Calculated properties

| Formula | Space group | Case | Theory | Remark | Result | measured |
|---|---|---|---|---|---|---|
| orthorhombic Ag₂Cl₄Zn | Fmm2 | - | r2SCAN | doubtful: it includes the strain energy of another functional's geometry | energy relative to the I4̄ ordering 3.126 meV atom⁻¹ | - |
| orthorhombic iron distannide | Fddd | AFM stacking of FM (001) layers | PBEsol | - | V/N 18 Å3/atom | FeSn2 (I4/mcm): volume = 18.97 Å³/atom (diffraction) |
| tetragonal HgPbSe₂ | P4/mmm | - | HSE06 | doubtful: it includes the strain energy of another functional's geometry | enthalpy of formation 0.0 eV/atom | - |
| monoclinic O₇PbTi₃ | P2₁/m | +1.5% axial strain in the [010] direction | PBEsol | - | energy relative to the unstrained structure 1.778 meV atom⁻¹; uniaxial tensile stress (negative in compression) 3.252 GPa | - |
| pyrite-type lead dioxide | - | +1.5% axial strain in the [001] direction | TM | - | energy relative to the unstrained structure 1.061 meV atom⁻¹; uniaxial tensile stress (negative in compression) 1.888 GPa | - |
| triclinic C₈H₇BrO₂ | P1̄ | (001) plane strained biaxially by +2% | TPSSh | - | calculated VBM–CBM gap 3.2 eV | - |
| monoclinic Bi₃La₆PSe₂ | C2/m | - | r2SCAN | - | bulk modulus B 60 GPa | - |
| monoclinic BrI₂ | C2 | +1% axial strain in the [100] direction | PBEsol+D3(BJ) | - | calculated direct band gap 1.495 eV | - |
| monoclinic Ag₈Sn₃ | C2/m | - | r2SCAN | - | Debye temperature Θ_D from the average sound velocity 167.0 K | - |
| cubic Laves phase Ni₂Pu | - | - | PBEsol | doubtful: the average over energy may be far from the value at the Fermi level itself, and can even change the other way | mean density of states in a window of roughly ±0.2 eV centred on E_F 2.313 states/eV per atom | - |
| LaAu | P63/mmc | - | HSE06 | - | enthalpy of formation -0.7 eV/atom | - |
| trigonal Mo₃Se₃Te₅W | P3m1 | (0001) plane strained biaxially by +1.5% | rev-vdW-DF2 | - | ε_⊥ (normal to the (0001) plane) -0.736 % | - |
| monoclinic InLuSc₂Se₈Tl₄ | C2/m | at 2 GPa | r2SCAN | - | cell length a 13.75 Å; lattice constant b 7.929 Å; c-axis length 8.906 Å; mass density 7.301 g/cm^3; mean nearest-neighbour (NN) spacing 2.861 Å; min. Se–1NN distance 2.725 Å | - |
| Pd3InSn2 | P-6m2 | - | r2SCAN | - | mean density of states in a window of roughly ±0.4 eV centred on E_F 0.485 states/eV per atom | - |
| hexagonal AuIn₃La₃Pt₂ | P6̄2m | - | PBEsol+U | - | calculated VBM–CBM gap 0.0 eV | - |
| monoclinic AsSSc₄SeTe | P2/m | - | HSE06 | doubtful | mean density of states in a window of roughly ±0.2 eV centred on E_F 0.363 states/eV per atom | - |
| C4H10F4GeS2 | P21/c | at 6 GPa | rVV10 | without LO-TO splitting | ω_max(Γ) 3140 cm⁻¹ | - |
| trigonal Cd₂Se₅Sn₄Te | P3m1 | - | PET-OMAD-S (machine-learned potential) | - | bulk modulus B 54 GPa | - |
| orthorhombic BrCN | Pmmn | in the unit cell of CIN | r2SCAN+D3(BJ)-ATM | - | calculated VBM–CBM gap 5.6 eV | - |
| rhombohedral BiSnTl | R3m | - | r2SCAN | - | mean density of states in a window of roughly ±0.2 eV centred on E_F 0.334 states/eV per atom; mean Fermi velocity ⟨v_F⟩ 6.719 10⁵ m/s | - |
| O′3-type Co₂Na₃O₆Sb | - | parallel spin alignment | PBEsol | - | magnetization M 0.5 μB per atom | - |
| Sr2Zn4Ga3Sn | P-4m2 | +2.4% biaxial strain in the (110) plane | r2SCAN | - | mean density of states in a window of roughly ±0.2 eV centred on E_F 0.343 states/eV per atom; energy relative to the unstrained structure 7.433 meV atom⁻¹; mean in-plane stress σ_∥ (positive = tensile) 2.346 GPa | - |
| orthorhombic Al₄Ga₂LuP₇ | Imm2 | - | PBEsol | - | calculated direct band gap 1.165 eV | - |
| NiAs-type AlAs | P63/mmc | +2% biaxial strain in the (0001) plane | HSE06 | - | calculated VBM–CBM gap 0.0 eV | unstrained AlAs (F-43m): band gap = 2.16 eV |